Computed values

We ran HSE on IrCuZn4 (P4/mmm) and found that its volume is 17 Å³ per atom.

We ran HSE on LaPdP (I4_1md) and found that its calculated band gap is 0.0 eV.

When ScPOTeSe2 (P1) is calculated with GGA-PBEsol, the volume is 25 Å³ per atom.

When barium hydride nitride (R3m) is calculated with SOGGA, the volume is 22 Å³ per atom. In experiments on Ba2NH (R-3m), the volume is 23.97 Å³/atom (293 K, diffraction).

When MgSnP2O8 (C2/m) (biaxially strained by -1.5% in the (100) plane, cell otherwise fixed) is calculated with DD-RSH-CAM, the calculated band gap is 7.5 eV.

When aluminium monotelluride (R3m) (2 GPa) is calculated with r2SCAN+rVV10, the calculated smallest direct gap is 2.251 eV.

We ran GGA-PBEsol on SnCdSeTe (Pm) (on the lattice of SnGeSeTe) and found that its mean distance to the nearest neighbour is 2.860 Å and its mean distance from the Cd site to its first shell of neighbours is 2.760 Å.

We ran SevenNet-0 (machine-learned potential) on La2GaAl2Ge (P-6m2) (under biaxial strain of -0.5% in the (0001) plane) and found that its lowest optical phonon at the zone centre (negative if imaginary) is 54.31 cm⁻¹.

We ran r²SCAN on MgYNi2Bi2 (P-3m1) and found that its lowest optical phonon at the zone centre (negative if imaginary) is 58.38 cm⁻¹.

When 2H-YCuO2 (P63/mmc) (+1.6% biaxial strain in the (10-10) plane, other dimensions held) is calculated with GGA-PBEsol, the energy relative to the unstrained cell is 7.252 meV/atom and the mean in-plane stress, positive in tension is 4.935 GPa.

When Cu2ZnO4 (I4_1/amd) is calculated with r²SCAN (remark: without LO-TO splitting), the highest zone-center phonon frequency is 696 cm⁻¹.

When Sc2TiN3 (I4/mmm) is calculated with vdW-DF-C09, the density of states within about 0.2 eV of the Fermi level is 0.221 states/eV per atom.

We ran HSE on KLiCu2Br4 (I222) (+1% strain applied along the [010] axis) and found that its lattice constant a is 6.813 Å, its lattice constant b is 8.132 Å, its lattice constant c is 8.548 Å, its density is 3.456 g/cm³, its mean distance to the nearest neighbour is 2.470 Å and its shortest distance from Cu to its first shell of neighbours is 2.282 Å.

When MgAg2SiS4 (I-42m) is calculated with r²SCAN, the hole mass (harmonic mean over directions) is 1.157 m_e, the shear modulus (Hill average) is 18.08 GPa, the Young's modulus (Hill average) is 49.58 GPa, the elastic constant C11 is 80.74 GPa and the elastic constant C12 is 57.25 GPa.

When Hf2InN (R-3m) is calculated with mBEEF, the density of states within about 0.2 eV of the Fermi level is 0.366 states/eV per atom and the mean Fermi velocity is 4.690 10⁵ m/s.

When TiNb4CN4 (P3m1) is calculated with GGA-PBEsol, the density of states within about 0.2 eV of the Fermi level is 0.481 states/eV per atom, the shear modulus (Hill average) is 187.0 GPa, the Young's modulus (Hill average) is 467.6 GPa, the elastic constant C11 is 556.7 GPa, the elastic constant C12 is 204.0 GPa and the elastic constant C13 is 125.5 GPa. Experimentally, TiNb4CN4 (alloy, Fm-3m) has a Young's modulus of 460 GPa (sound velocity).